Calculated properties

hexagonal GaN was studied in PET-OMAD-S (machine-learned potential), where its volume equals 11.4 Å³ per atom. As measured, GaN (P63mc) has a volume of 11.52 Å³/atom (diffraction).
Within DFT (PBE), CoNiAl [P3m1, no. 156] is found to have a volume of 11.9 Å³ per atom.
Within DFT-LDA, rutile VO2 [P42/mnm] is found to have a volume of 9.4 Å³ per atom. In the lab, it shows a volume of 9.77 Å³/atom (diffraction).
SnGeS3Se [P1, no. 1] was studied in DFT-LDA, where its volume equals 24.4 Å³ per atom.
Within PET-MAD-S 1.6+D3(BJ) (machine-learned potential), Cd2Cl3Br [P3m1] is found to have a volume of 25.6 Å³ per atom.
Within rigid-ion Morse (force field), antiferrodistortive SrTiO3 (remark: doubtful) is found to have a volume of 12.1 Å³ per atom. Experimentally, it has a volume of 11.84 Å³/atom (diffraction).
Within DFT (PBE), Ni3Zn2Pt [C2/m, no. 12] is found to have a volume of 12.6 Å³ per atom.
Ga4AlP4As [Imm2, no. 44] was studied in DFT (PBEsol), where its volume equals 20.6 Å³ per atom.
TlInPb2I6 [Amm2, no. 38] was studied in r2SCAN meta-GGA, where its volume equals 42.0 Å³ per atom.
Nb3NiZn [I4mm] was studied in PET-OMat-S (machine-learned potential), where its volume equals 16.1 Å³ per atom.
Within DFT (PBE), Ti3Co3SiGe2 [P-6, no. 174] is found to have a volume of 13.5 Å³ per atom.
Within DFT (PBE), rutile IrO2 is found to have a volume of 10.8 Å³ per atom. In the lab, IrO2 (P42/mnm) shows a volume of 10.68 Å³/atom (diffraction).
Within r2SCAN meta-GGA, rutile SnO2 [P4_2/mnm, no. 136] is found to have a volume of 12.1 Å³ per atom. In experiments on it, the volume is 11.91 Å³/atom (diffraction).
Within AM05, NbWMo2Ge4Si4 [P1, no. 1] is found to have a volume of 14.3 Å³ per atom.
Ca2Cu3O5 [Immm] was studied in RPBE, where its volume equals 12.1 Å³ per atom.
Within PET-OMAD-S (machine-learned potential), Pt6Ge2Si [P-6, no. 174] is found to have a volume of 14.9 Å³ per atom.
CdHgS2 [P3m1, no. 156] was studied in Stillinger-Weber (force field), where its volume equals 25.0 Å³ per atom.
TaNbSi [P3m1, no. 156] was studied in MACE-MPA-0 (machine-learned potential), where its volume equals 17.2 Å³ per atom.
Within SevenNet-l3i5 (machine-learned potential), NiSi2 [P-3m1, no. 164] is found to have a volume of 13.1 Å³ per atom. Experimentally, NiSi2 (Fm-3m) has a volume of 13.17 Å³/atom (diffraction).
rock-salt HfC was studied in r2SCAN+SOC, where its volume equals 12.5 Å³ per atom.
SnGe [P6_3mc, no. 186] was studied in GFN1-xTB (tight binding), where its volume equals 28.3 Å³ per atom.
ZnCdO2 [P4/mmm, no. 123] was studied in PBEsol+D4, where its volume equals 11.3 Å³ per atom.
1T-HfSe2 [P-3m1, no. 164] was studied in PBE+D3(BJ), where its volume equals 24.3 Å³ per atom.
Within PET-OMat-S (machine-learned potential), RuIr2 [P-3m1] is found to have a volume of 14.3 Å³ per atom.